First-principles data

Task: estimate the DFT (PBEsol) result for As2Cu2Li2Sr [R-3m, no. 166].
Answer: volume 17.2 Å³/atom

Task: estimate the DFT (PBEsol) result for zinc-blende CdSe [F-43m, no. 216].
Answer: share of the other modes' expansion at 300 K that stiffening modes cancel, by PBEsol 58 %

Task: estimate the r2SCAN with spin-orbit coupling result for Hf6OsTe2 [P-62m, no. 189].
Answer: mean spin splitting at the Fermi level in r2SCAN 49 meV

Q: What does DFT (r2SCAN) give for YSn3Te4 [Pm-3m]?
A: The width of the clear window above the lowest plasmon is 0.12 eV, the width of the hyperbolic range of photon energy is 0.00 eV, the chroma C* is 13, the lightness L* is 87, the redness a* is -6 and the yellowness b* is 12.

Task: estimate the r2SCAN+D4 result for ClScTe [Pmmn, no. 59].
Answer: density 3.98 g/cm³ and energy above competing phases 41 meV/atom

Q: What does DFT (r2SCAN) give for CdGeMgSe4 [Pnma, no. 62]?
A: The energy of formation is -0.77 eV/atom.

Q: What does DFT (PBE) give for CuITeZn [R3m, no. 160]?
A: The volume is 29.1 Å³/atom.

Q: What does r2SCAN+rVV10 give for Tl2InTe2Se2 [P-4m2]?
A: The net moment is 0.00 μB/atom.

Q: What does DFT (r2SCAN) give for NaAgTe [Pnma]?
A: The density is 5.67 g/cm³, the energy above competing phases is -29 meV/atom and the cohesive energy is 2.73 eV/atom.

Task: estimate the derived from a calculation of effective masses (r2SCAN on HSE06+D3's structure, without spin-orbit coupling) result for half-Heusler ScPtSb [F-43m].
Answer: limited density-of-states mass of the electrons in r2SCAN 2.77 mₑ

Task: estimate the r2SCAN+rVV10 result for alpha-MnTe [P6_3/mmc, no. 194].
Answer: energy of formation -0.56 eV/atom
In experiments on MnTe (P63/mmc), the formation enthalpy is -108.7 kJ/mol (powder, 298 K, EMF with liquid electrolyte).

Q: What does DFT (r2SCAN) give for B2CRh2Yb [I4/mmm, no. 139]?
A: The largest atomic moment is 0.43 μB, the magnetisation is 0.00 T, the size of the spin polarisation at Fermi level is 0.0 % and the lead of parallel spins over the best other order is -12 meV per magnetic atom.

Q: What does r2SCAN+rVV10 give for BiBrSe [Pnma, no. 62]?
A: The energy of formation is -0.61 eV/atom.

Q: What does DFT (r2SCAN) give for AlCa2O6V [R-3, no. 148]?
A: The energy of formation is -3.12 eV/atom.

Task: estimate the DFT (PBEsol) result for GeIr2Si [P2_1/c, no. 14].
Answer: energy of formation -0.51 eV/atom

Task: estimate the r2SCAN, of the electrons alone, at long wavelengths result for CsO6VW [Ima2, no. 46].
Answer: refractive index 2.215 and birefringence 0.235

Task: estimate the G0W0 with the Bethe-Salpeter equation (from r2SCAN) result for Ga2Mg2O5 [P2_1, no. 4].
Answer: energy of the lowest direct exciton by G0W0 and the Bethe-Salpeter equation 5.36 eV and calculated binding energy of the exciton that the optical gap counts 0.59 eV

Task: estimate the r2SCAN, averaged at 300 K result for Ga2InLuO6 [Cm, no. 8].
Answer: mean hole mass 2.65 mₑ

Task: estimate the Boltzmann equation in PBEsol result for Ca2O4Pt [Cmmm, no. 65].
Answer: mean lattice thermal conductivity at 300 K by the Boltzmann equation in PBEsol 21.15 W/(m K)

Q: What does DFT (r2SCAN) give for KTiF5 [C2/m]?
A: The volume is 14.9 Å³/atom.

Task: estimate the r2SCAN+rVV10 result for Cs2KBiCl6 [Fm-3m].
Answer: calculated band gap 4.45 eV
In the lab, it shows an optical gap of 3.35 eV (powder, diffuse reflectance).

Q: What does r2SCAN+rVV10 give for Ag2Br6Pt [P-3, no. 147]?
A: The volume is 25.3 Å³/atom.

Task: estimate the DFT (r2SCAN) result for Al2LiTc [Fm-3m, no. 225].
Answer: volume 13.8 Å³/atom

Task: estimate the HSE06+D3 result for Ba3H4N2O6 [P-1, no. 2].
Answer: energy of formation -1.65 eV/atom